{"compound": "tetragonal SrLi2GeSe4", "space_group": "I-42m, no. 121", "system": "external pressure of 1 GPa", "method": "HSE06", "lattice constant a [Å]": 6.851, "c-axis length [Å]": 8.027, "volumetric mass density [g/cc]": 4.320, "average nearest-neighbour interatomic distance [Å]": 2.507, "minimum first-shell distance around Sr [Å]": 3.214, "longest Sr–neighbour distance in the first coordination sphere [Å]": 3.292}
{"compound": "chalcopyrite copper aluminum sulfide", "lab value": "a = 5.323 Å, density 3.45 g/cm³", "method": "r2SCAN", "lattice constant a [Å]": 5.293, "c-axis length [Å]": 10.46, "volumetric mass density [g/cc]": 3.503, "average nearest-neighbour interatomic distance [Å]": 2.272, "minimum first-shell distance around Cu [Å]": 2.306, "longest Cu–neighbour distance in the first coordination sphere [Å]": 2.306}
{"compound": "orthorhombic CoHfGe", "space_group": "Pnma, no. 62", "system": "+1.5% isotropic strain within the (010) plane", "method": "r2SCAN", "lattice constant a [Å]": 6.542, "lattice constant b [Å]": 3.834, "c-axis length [Å]": 7.233, "volumetric mass density [g/cc]": 11.35, "average nearest-neighbour interatomic distance [Å]": 2.488, "minimum first-shell distance around Co [Å]": 2.376}
{"compound": "triclinic Li2RbCsSiO4", "space_group": "P-1, no. 2", "method": "r2SCAN", "lattice constant a [Å]": 5.527, "lattice constant b [Å]": 5.737, "c-axis length [Å]": 8.813, "volumetric mass density [g/cc]": 4.020, "average nearest-neighbour interatomic distance [Å]": 1.991}
{"compound": "monoclinic Ag3Ta5", "space_group": "C2/m, no. 12", "system": "+1.6% isotropic strain within the (010) plane", "method": "r2SCAN", "lattice constant a [Å]": 10.32, "lattice constant b [Å]": 4.635, "c-axis length [Å]": 6.554, "volumetric mass density [g/cc]": 14.11, "average nearest-neighbour interatomic distance [Å]": 2.722, "minimum first-shell distance around Ta [Å]": 2.674}
{"compound": "orthorhombic InAg4Au", "space_group": "Cmmm, no. 65", "method": "r2SCAN", "lattice constant a [Å]": 4.104, "lattice constant b [Å]": 12.87, "c-axis length [Å]": 4.091, "volumetric mass density [g/cc]": 11.42, "average nearest-neighbour interatomic distance [Å]": 2.898}
{"compound": "triclinic Ti10ON", "space_group": "P-1, no. 2", "system": "uniaxial [001] strain of -1%", "method": "r2SCAN", "lattice constant a [Å]": 5.135, "lattice constant b [Å]": 5.589, "c-axis length [Å]": 7.500, "volumetric mass density [g/cc]": 4.726, "average nearest-neighbour interatomic distance [Å]": 2.062, "minimum first-shell distance around Ti [Å]": 2.028}
{"compound": "rhombohedral Nb2Ti2Ge3", "space_group": "R-3m, no. 166", "method": "r2SCAN", "lattice constant a [Å]": 3.952, "c-axis length [Å]": 28.02, "volumetric mass density [g/cc]": 6.567, "average nearest-neighbour interatomic distance [Å]": 2.584}
{"compound": "monoclinic CaOF", "space_group": "C2/m, no. 12", "system": "+1.2% isotropic strain within the (001) plane", "method": "HSE06", "lattice constant a [Å]": 6.507, "lattice constant b [Å]": 3.973, "c-axis length [Å]": 6.261, "volumetric mass density [g/cc]": 3.112, "average nearest-neighbour interatomic distance [Å]": 2.061, "minimum first-shell distance around Ca [Å]": 2.353}
{"compound": "monoclinic ZnCaAs", "space_group": "C2/m, no. 12", "method": "HSE06", "lattice constant a [Å]": 10.06, "lattice constant b [Å]": 4.221, "c-axis length [Å]": 6.628, "volumetric mass density [g/cc]": 4.329, "average nearest-neighbour interatomic distance [Å]": 2.701, "∠(a, c) of the conventional cell [degrees]": 100.5}
{"compound": "monoclinic Cd2HgSSe2", "space_group": "Cm, no. 8", "method": "HSE06", "lattice constant a [Å]": 14.23, "lattice constant b [Å]": 4.293, "c-axis length [Å]": 6.065, "volumetric mass density [g/cc]": 6.098, "average nearest-neighbour interatomic distance [Å]": 2.591, "∠(a, c) of the conventional cell [degrees]": 115.2}
{"compound": "tetragonal CuCoTi4", "space_group": "P4/mmm, no. 123", "method": "PBEsol", "lattice constant a [Å]": 2.927, "c-axis length [Å]": 10.02, "volumetric mass density [g/cc]": 6.072, "average nearest-neighbour interatomic distance [Å]": 2.610, "minimum first-shell distance around Co [Å]": 2.547, "longest Co–neighbour distance in the first coordination sphere [Å]": 2.547}
{"compound": "tetragonal RuTa", "space_group": "P4/mmm, no. 123", "lab value": "a = 3.053, c = 3.389 Å (diffraction), density 14.83 g/cm³ (L1_0)", "method": "r2SCAN", "lattice constant a [Å]": 3.049, "c-axis length [Å]": 3.397, "volumetric mass density [g/cc]": 14.83, "average nearest-neighbour interatomic distance [Å]": 2.744, "minimum first-shell distance around Ta [Å]": 2.744, "longest Ta–neighbour distance in the first coordination sphere [Å]": 3.397}
{"compound": "tetragonal ZnCdTe2", "space_group": "P-4m2, no. 115", "system": "uniaxial [110] strain of +3%", "method": "HSE06", "lattice constant a [Å]": 4.521, "c-axis length [Å]": 6.320, "volumetric mass density [g/cc]": 5.569, "average nearest-neighbour interatomic distance [Å]": 2.725, "minimum first-shell distance around Cd [Å]": 2.829, "longest Cd–neighbour distance in the first coordination sphere [Å]": 2.829}
{"compound": "C4H16Cl4FeN2", "space_group": "P21/c", "system": "at 1.5 GPa", "method": "r2SCAN+D3(BJ)", "lattice constant a [Å]": 7.492, "lattice constant b [Å]": 10.74, "c-axis length [Å]": 14.93, "volumetric mass density [g/cc]": 1.776, "average nearest-neighbour interatomic distance [Å]": 1.279, "minimum first-shell distance around Fe [Å]": 2.261}
{"compound": "orthorhombic PbGe2Si5", "space_group": "Pmm2, no. 25", "method": "r2SCAN", "lattice constant a [Å]": 3.998, "lattice constant b [Å]": 4.002, "c-axis length [Å]": 11.39, "volumetric mass density [g/cc]": 4.490, "average nearest-neighbour interatomic distance [Å]": 2.428, "minimum first-shell distance around Pb [Å]": 2.601}
{"compound": "trigonal Zn2PbSrO2S2", "space_group": "P3m1, no. 156", "system": "uniaxial [11-20] strain of -2.4%", "method": "r2SCAN+rVV10", "lattice constant a [Å]": 3.856, "c-axis length [Å]": 11.95, "volumetric mass density [g/cc]": 5.721, "average nearest-neighbour interatomic distance [Å]": 2.141, "minimum first-shell distance around O [Å]": 1.903, "longest O–neighbour distance in the first coordination sphere [Å]": 1.920}
{"compound": "triclinic C18H16N2O4", "space_group": "P-1, no. 2", "system": "external pressure of 4.5 GPa", "lab value": "C18H16N2O4 (P-1): a = 5.741, b = 8.219, c = 8.838 Å (single crystal, 293 K, single-crystal X-ray diffraction, on the paper's own axes)", "method": "r2SCAN+D3(BJ)", "lattice constant a [Å]": 5.554, "lattice constant b [Å]": 7.092, "c-axis length [Å]": 8.307, "volumetric mass density [g/cc]": 1.741, "average nearest-neighbour interatomic distance [Å]": 1.124, "minimum first-shell distance around H [Å]": 1.076}
{"compound": "monoclinic CH6N4O4", "space_group": "P2_1/c, no. 14", "lab value": "a = 3.701, b = 13.875 Å (single crystal, 296 K, single-crystal X-ray diffraction, on the paper's own axes)", "method": "HSE06+D3", "lattice constant a [Å]": 3.625, "lattice constant b [Å]": 13.71, "c-axis length [Å]": 10.75, "volumetric mass density [g/cc]": 1.745, "average nearest-neighbour interatomic distance [Å]": 1.123, "∠(a, c) of the conventional cell [degrees]": 100.2}
{"compound": "orthorhombic MoNb2O8", "space_group": "Cmm2, no. 35", "system": "uniaxial [010] strain of -3.6%", "method": "HSE06", "lattice constant a [Å]": 3.808, "lattice constant b [Å]": 19.75, "c-axis length [Å]": 3.998, "volumetric mass density [g/cc]": 4.526, "average transverse strain [%]": 1.222}
{"compound": "21H-silicon carbide", "system": "-1.5% isotropic strain within the (0001) plane", "lab value": "unstrained SiC (19H, P3m1): a = 3.08, c = 47.85 Å; unstrained SiC (α (mainly 6H), P63mc): density 3216 kg/m³ (ceramic, hot-pressed, Al-based sintering aid)", "method": "r2SCAN", "lattice constant a [Å]": 3.033, "c-axis length [Å]": 53.01, "volumetric mass density [g/cc]": 3.312, "average nearest-neighbour interatomic distance [Å]": 1.864, "minimum first-shell distance around C [Å]": 1.863, "longest C–neighbour distance in the first coordination sphere [Å]": 1.889}
{"compound": "S", "space_group": "C2221", "lab value": "S (S8 molecular solid, Fddd): density 2.07 g/cm³ (298 K)", "method": "rev-vdW-DF2", "lattice constant a [Å]": 5.154, "lattice constant b [Å]": 8.173, "c-axis length [Å]": 4.575, "volumetric mass density [g/cc]": 2.210, "average nearest-neighbour interatomic distance [Å]": 1.970}
{"compound": "monoclinic WNbTi2C3", "space_group": "Cm, no. 8", "system": "+2.4% isotropic strain within the (001) plane", "method": "r2SCAN", "lattice constant a [Å]": 10.36, "lattice constant b [Å]": 3.160, "c-axis length [Å]": 5.254, "volumetric mass density [g/cc]": 8.036, "average nearest-neighbour interatomic distance [Å]": 2.107, "minimum first-shell distance around C [Å]": 2.085}
{"compound": "rhombohedral Pt3Fe3Mn2", "space_group": "R3m, no. 160", "system": "external pressure of 6 GPa", "method": "PBEsol", "remark": "doubtful: the run may have ended in a false, metastable or unconverged electronic or spin state", "lattice constant a [Å]": 2.684, "c-axis length [Å]": 50.25, "volumetric mass density [g/cc]": 13.71, "average nearest-neighbour interatomic distance [Å]": 2.570, "minimum first-shell distance around Pt [Å]": 2.621, "longest Pt–neighbour distance in the first coordination sphere [Å]": 2.684}